First-principles data

strained Pt/Co<sub>3</sub>/Pd<sub>1</sub>/Ag<sub>1</sub> heterostructure (ε = −0.5%) / PBEsol / stored elastic energy (magnetic layer + capping layer) 2.40 J/m2
chalcopyrite zinc tin arsenide / r2SCAN+rVV10 / magnetic moment 0.00 μB/atom
C-doped Si(001) with −3% applied strain in Cl ambient (Δμ_Cl = −0.27 eV) / LDA / surface free energy γ<sub>s</sub> 0.602 J/m2 / critical Δμ for surface clearing -0.977 eV / distance in chemical potential to a phase boundary 0.71 eV / energy change on segregation -0.281 eV
orthorhombic Ni₂NdSb₂ in No. 62 / r²SCAN / formation energy per atom -0.68 eV/atom
Hf<sub>3</sub>PtGa<sub>5</sub> in P-62m, no. 189 / r²SCAN / D<sub>calc</sub> 11.72 g/cm3 / energy above the convex hull of competing phases 73 meV/atom / E<sub>coh</sub> per atom 4.94 eV/atom / DOS at the Fermi level 0.58 per eV per atom
Hf<sub>5</sub>AlGe<sub>3</sub> in P6<sub>3</sub>/mcm, no. 193 / r²SCAN / computed electronic band gap 0.00 eV
NaGaIBr in Cmcm, no. 63, (010) facet / r2SCAN+rVV10 / surface energy per unit area 0.18 J/m2
BaAuP in P6<sub>3</sub>/mmc, no. 194, (10-12) facet / r2SCAN+rVV10 / work function Φ 2.90 eV
chalcopyrite magnesium silicon arsenide in I-42d, no. 122 / HSE06 / computed electronic band gap 1.81 eV [measured: band gap = 1.83 eV]
AcOF in R-3m / r2SCAN+D4 / formation energy per atom -4.17 eV/atom
La2IrSn in I4/mmm, (100) surface / r2SCAN+rVV10 / work function Φ 2.60 eV
BaAgSF in Cmme, no. 67 / HSE06 / computed electronic band gap 3.15 eV